DFT results

At the SG4 level, LiAgGa2Se4 in I-4 shows a theoretical lowest direct band-gap energy E_dir of 1.257 eV. Measurements on Li0.5Ag0.5GaSe2 (alloy, I-42d) find a band gap of 2.2 eV.
At the r2SCAN0 level, B3 zinc oxide (+0.8% biaxial strain in the (110) plane) shows a theoretical lowest direct band-gap energy E_dir of 3.333 eV. Measurements on unstrained ZnO (zinc blende, F-43m) find a band gap of 3.27 eV.
At the HSE06 hybrid DFT level, MnPtO3 in R-3, #148 shows a theoretical lowest direct band-gap energy E_dir of 2.906 eV and a largest single-site spin moment (m_max) of 4.288 μB.
At the HSE06 hybrid DFT level, ordered ZnSiP0.5As1.5 in C2, #5 (+2% biaxial strain in the (001) plane) shows a theoretical lowest direct band-gap energy E_dir of 1.840 eV.
According to r2SCAN meta-GGA, AgCu2PS4 in Pmn2_1, #31 (+1.6% biaxial strain in the (001) plane, other dimensions held) has a theoretical lowest direct band-gap energy E_dir of 1.535 eV.
According to HSE06 hybrid DFT, RbKCaSnO4 in P2/m (+3% biaxial strain in the (001) plane, other dimensions held) has a theoretical lowest direct band-gap energy E_dir of 3.470 eV.
According to HSE06 hybrid DFT, BiTlF6 in R-3, #148 has a theoretical lowest direct band-gap energy E_dir of 4.353 eV.
At the r2SCAN meta-GGA level, Ga2AlN3 in Cmc21 shows a theoretical lowest direct band-gap energy E_dir of 3.195 eV. As measured, Ga2AlN3 (alloy, P63mc) has a band gap of 4.09 eV (film, photoluminescence peak).
At the r2SCANh level, KLaSSe in R3m, #160 shows a theoretical lowest direct band-gap energy E_dir of 3.629 eV.
According to HSE06 hybrid DFT, VCoSi in F-43m has a theoretical lowest direct band-gap energy E_dir of 1.926 eV.
At the HSE06 hybrid DFT level, BaSrGe in F-43m, #216 shows a theoretical lowest direct band-gap energy E_dir of 0.580 eV.
According to r2SCAN meta-GGA, ordered MgSe0.5Te0.5 in R-3m, #166 (+1% uniaxial strain along [1-100], other dimensions held) has a theoretical lowest direct band-gap energy E_dir of 1.877 eV.
At the DFT (PBEsol) level, CdSe in R3m (on the lattice of CdS) shows a theoretical lowest direct band-gap energy E_dir of 0.765 eV. Measurements on unstrained CdSe (hexagonal, P63mc) find a band gap of 1.74 eV.
At the HSE06 hybrid DFT level, ordered MgSiP1.5Sb0.5 in C2, #5 shows a theoretical lowest direct band-gap energy E_dir of 1.621 eV and a hole eff. mass (directional harmonic avg.) of 0.313 m₀.
At the DFT (PBEsol) level, ZnAlSbTe in R3m, #160 shows a theoretical lowest direct band-gap energy E_dir of 1.122 eV.
According to HSE06 hybrid DFT, Ca3SnSe4 in P4/mmm, #123 (-1.6% biaxial strain in the (001) plane) has a theoretical lowest direct band-gap energy E_dir of 0.582 eV, a ΔE vs. the undeformed cell of 5.900 meV/atom and an average in-plane normal stress (+ tensile, − compressive) of -2.317 GPa.